Computed values

Within LDA, CTe$_2$ (P4$_2$/mnm) (remark: without LO-TO splitting) is found to have a top optical phonon of 1100 cm⁻¹.
CrRh$_2$Pb (I4/mmm) ((001) biaxial strain, ε = -1%) was studied in PET-OMat-S (machine-learned potential), where its volume equals 16.0 Å³ per atom.
CuAg$_6$Sn$_2$ (P$\bar{6}$2m) was studied in PBEsol, where its energy of formation equals 0.04 eV per atom.
Within DD-r2SCANH, K3AsP2 (C2/c) (+1.6% uniaxial strain along [100]) is found to have a theoretical band gap of 1.56 eV.
Within LDA, NiHf (P31m) (remark: doubtful: it includes the strain energy of another functional's geometry) is found to have an energy of formation of -0.42 eV per atom. Measurements on NiHf (Cmcm) find a formation enthalpy of -96.7 kJ/mol (by direct synthesis calorimetry).
MnCuGa$_2$ (P4/mmm) was studied in MS2, where its theoretical band gap equals 0.00 eV.
Within PBEsol, Bi$_6$TeO$_{12}$ (R$\bar{3}$) is found to have a bulk modulus of 103 GPa.
C2I4 (P21/c) (at 2 GPa) was studied in rev-vdW-DF2, where its mean electron mass equals 0.75 electron masses.
ZnSiN$_2$ (R3m) (lattice fixed to that of ZnGeN$_2$) was studied in PBEsol, where its mean distance to the nearest neighbour equals 1.821 Å and its mean distance from the Si site to its 4 nearest neighbours equals 1.878 Å.
Within r2SCANh, Pb$_2$CdSnS$_4$ (R3m) is found to have a theoretical smallest direct gap of 1.043 eV.
MgHg$_2$Zn$_2$Te$_5$ (C222$_1$) was studied in PET-OMat-S (machine-learned potential), where its transverse speed of sound in a polycrystal equals 1.653 km/s and its elastic Debye temperature equals 170.8 K.
Within HSE06, α-PbO$_2$ (Pbcn) (-2.4% strain along [100], no Poisson relaxation) is found to have a theoretical smallest direct gap of 0.326 eV.
Within HSE06, YPd$_5$Al$_4$ (P4/mmm) (lattice fixed to that of ScPd$_5$Al$_4$) is found to have a theoretical band gap of 0.00 eV.
Within r2SCAN, AgCuHgSnTe$_4$ (I$\bar{4}$) (-1.5% uniaxial deformation along [100]) is found to have a volume of 31.9 Å³ per atom.
Within HSE06, Mn$_2$CoSi (F$\bar{4}$3m) (lattice fixed to that of Mn$_2$CoZn) (remark: doubtful: the cells may be in different spin or electronic states, so their differences needn't come from the stated change) is found to have a largest spin moment on one atom of 3.974 μB.
ZnTa2O6 (P42/mnm) was studied in PBEsol, where its elastic constant C13 equals 152.0 GPa, its elastic constant C33 equals 380.3 GPa, its elastic constant C44 equals 78.82 GPa, its median energy of the optical transitions equals 6.255 eV, its Poisson's ratio (Hill average) equals 0.315 and its longitudinal speed of sound in a polycrystal equals 6.108 km/s.
Gd$_4$PdO$_7$ (C2/m) was studied in SevenNet-0 (machine-learned potential) (remark: without LO-TO splitting), where its top optical phonon equals 598 cm⁻¹.
Within SOGGA11, Ti$_6$ZnBi$_2$ (P$\bar{6}$2m) is found to have an energy of formation of -0.28 eV per atom.
Within HSE06, RbMgCuTe$_2$ (I$\bar{4}$m2) (+3% strain along [110], no Poisson relaxation) is found to have a mean electron mass of 0.19 electron masses.
Au$_3$Ge (Pm$\bar{3}$m) was studied in PBEsol, where its bulk modulus equals 138 GPa.
Mg$_2$TiCd (P4/mmm) was studied in MACE-MPA-0 (machine-learned potential), where its bulk modulus equals 60 GPa.
Y$_2$Co$_2$CIn$_2$ (C2/m) was studied in PET-OMat-S (machine-learned potential), where its lowest optical phonon at the zone centre (negative if imaginary) equals 72.46 cm⁻¹.
Within r2SCAN-L, Co$_2$Ge (P$\bar{6}$2m) is found to have a density of states within about 0.2 eV of the Fermi level of 1.112 states/eV per atom, a spin polarisation near the Fermi level of -70.98 % and a largest spin moment on one atom of 1.196 μB.
TlHgBr$_3$ (Pm$\bar{3}$m) was studied in r2SCAN, where its volume equals 33.9 Å³ per atom.